First-principles data

B2 Co2 Si1 Ta3 in Cmcm, #63 / DFT-PBE / mass per unit volume 12.29 g/cc / atomization energy per atom 7.07 eV atom⁻¹ / electronic density of states at the Fermi level N(E_F) 0.68 per eV per atom
iron(II) chloride in C2/m, #12 / r2SCAN+rVV10 / mass per unit volume 3.32 g/cc / decomposition energy ΔE_d (compound minus competing phases) -96 meV per atom / atomization energy per atom 3.66 eV atom⁻¹ [experiment: FeCl2 (R-3m): cohesive energy = 3.47 eV per atom (heats of formation); FeCl2 (lawrencite, R-3m): density = 3.212 g/cm³ (298 K, X-ray diffraction)]
As1 F1 Sr2 in Pmmn, #59 / DFT-r2SCAN / theoretical band gap E_g 1.38 eV
Sb1 Se1 Te1 Tl1 in P21/c, #14 / DFT-r2SCAN / magnetic moment 0.00 Bohr magnetons per atom
rutile titania in P42/mnm, #136 / HSE06+D3 / enthalpy of formation -3.19 eV atom⁻¹ [experiment: formation enthalpy = -218 kcal/mol (rutile)]
Sb1 Si9 in R3m, #160 / HSE06 with spin-orbit coupling / HSE06 band-gap energy (SOC included) 0.80 eV / valence-band-edge spin splitting calculated with HSE06 0.000 meV / HSE06 Rashba coefficient α_R at the VBM 0.00 eV Å / HSE06 spin splitting at the conduction band minimum 1 meV / valley splitting Δ_v of the valence band edge at the HSE06 level 0.000 meV / HSE06 lowest direct band gap minus fundamental band gap, both including spin–orbit coupling 0.90 eV
LiCo2CrO4 in P2/m / r2SCAN+U / theoretical band gap E_g 1.60 eV
hexagonal Ti3Sn / DFT-r2SCAN / theoretical band gap E_g 0.00 eV
tribasic sodium phosphate in Fm-3m, #225 / DFT-HSE06 / theoretical band gap E_g 3.48 eV
alpha-BiBO in C2, #5 / DFT-r2SCAN / atomic volume 11.4 Å3/atom [experiment: volume = 11.13 Å³/atom (diffraction)]
Co1 O6 Sr2 Te1 in P21/c, #14 / PBEsol+DMFT at 600 K, paramagnetic / largest DMFT instantaneous on-site magnetic moment (z component) 2.87 μ_B / largest long-lived local moment along one axis in paramagnetic DMFT 2.8 μ_B / paramagnetic DFT+DMFT gap 2.1 eV
Ca1 Cl6 Fe2 in C2/m, #12 / r2SCAN+U+rVV10 / atomic volume 23.6 Å3/atom
chromatite (calcium chromate), element: Li / r2SCAN+U / average binding energy E_b of Li in the voids of the host lattice 2.49 eV atom⁻¹ / mean lithium intercalation potential 2.49 V / volume expansion upon Li insertion 4.3 % / inserted Li per f.u. 1 / energy of the Li-filled structure relative to competing phases 28 meV per atom
Ag1 F7 Hg1 in C2/c, #15 / DFT-PBE / atomic volume 20.9 Å3/atom
LiNiGe2 in Cmcm / DFT-PBE / mass per unit volume 5.80 g/cc / decomposition energy ΔE_d (compound minus competing phases) -8 meV per atom / atomization energy per atom 3.76 eV atom⁻¹ / electronic density of states at the Fermi level N(E_F) 0.31 per eV per atom
Br4 Na1 Y1 in P2/m, #10 / DFT-PBE / magnetic moment 0.00 Bohr magnetons per atom